Task: estimate the r2SCAN+rVV10 result for NiAs-type NiBi.
Answer: formation energy from the elements 0.00 eV/atom
In experiments on NiBi (P63/mmc), the formation enthalpy is -7.4 kJ/mol (298.15 K, solution calorimetry in liquid Bi).

Task: estimate the r2SCAN+rVV10 result for triclinic LaZnSiSb [P1].
Answer: formation energy from the elements -0.68 eV/atom

Q: What does r2SCAN+U give for monoclinic PrEuTiO4 [P21/c]?
A: The formation energy from the elements is -3.35 eV/atom.

Q: What does r2SCAN give for the (211) surface of tetragonal RbBa5Nb2Te10 [I422]?
A: The surface energy σ is 0.30 J/m².